Calculations on rhombohedral LaH2I (R-3m) with r²SCAN+D3(BJ) (remark: without LO-TO splitting) yield a highest-frequency Γ mode without LO–TO splitting of 1048 cm-1. With PBEsol, we obtain for InTaO4 (C2/m) (+0.75% uniaxial strain along [010]) (remark: without LO-TO splitting) a highest-frequency Γ mode without LO–TO splitting of 896 cm-1. Experiment gives unstrained InTaO4 (P2/c) a highest zone-centre phonon of 829 cm⁻¹ (powder, Raman scattering). Calculations on CaMgGa3 (I-4m2) (on the lattice of CaZnGa3) with PBEsol (remark: without LO-TO splitting) yield a highest-frequency Γ mode without LO–TO splitting of 298 cm-1. Calculations on monoclinic ordered InSb0.75P0.25 (Cm) with PBEsol (remark: without LO-TO splitting) yield a highest-frequency Γ mode without LO–TO splitting of 281 cm-1. Calculations on monoclinic zinc metastannate (ZnSnO3) (C2/m) with r²SCAN+rVV10 (remark: without LO-TO splitting) yield a highest-frequency Γ mode without LO–TO splitting of 685 cm-1. Calculations on rhombohedral InGaAl3P5 (R3m) with r2SCAN (remark: without LO-TO splitting) yield a highest-frequency Γ mode without LO–TO splitting of 470 cm-1. With PET-OMAD-S (machine-learned potential), we obtain for Ga4C2SSe (I-4) (remark: without LO-TO splitting) a highest-frequency Γ mode without LO–TO splitting of 697 cm-1. With PBEsol, we obtain for trigonal Y2S2Te (P-3m1) (remark: without LO-TO splitting) a highest-frequency Γ mode without LO–TO splitting of 290 cm-1. With HISS, we obtain for LiSi2P3 (Imm2) (remark: without LO-TO splitting) a highest-frequency Γ mode without LO–TO splitting of 554 cm-1. With rev-vdW-DF2, we obtain for tetragonal TaAu (P4/nmm) (remark: without LO-TO splitting) a highest-frequency Γ mode without LO–TO splitting of 180 cm-1. Calculations on trigonal CsCaSbCl6 (P312) with PET-OMat-S (machine-learned potential) (remark: without LO-TO splitting) yield a highest-frequency Γ mode without LO–TO splitting of 246 cm-1. Calculations on Mo4B2SnGe (P-6m2) with PBEsol (remark: without LO-TO splitting) yield a highest-frequency Γ mode without LO–TO splitting of 656 cm-1. With MACE-MPA-0+D3(BJ) (machine-learned potential), we obtain for tetragonal AcAgOS (P4/nmm) (at the lattice parameters of AcAgOSe) (remark: without LO-TO splitting) a highest-frequency Γ mode without LO–TO splitting of 444 cm-1. Calculations on trigonal LuHfSbO6 (P312) with r2SCAN (remark: without LO-TO splitting) yield a highest-frequency Γ mode without LO–TO splitting of 677 cm-1. Calculations on orthorhombic AuAlSeTe (I212121) with r2SCAN (remark: without LO-TO splitting) yield a highest-frequency Γ mode without LO–TO splitting of 351 cm-1. With PET-OMAD-S (machine-learned potential), we obtain for hexagonal Nb2WAlC2 (P63mc) (remark: without LO-TO splitting) a highest-frequency Γ mode without LO–TO splitting of 646 cm-1.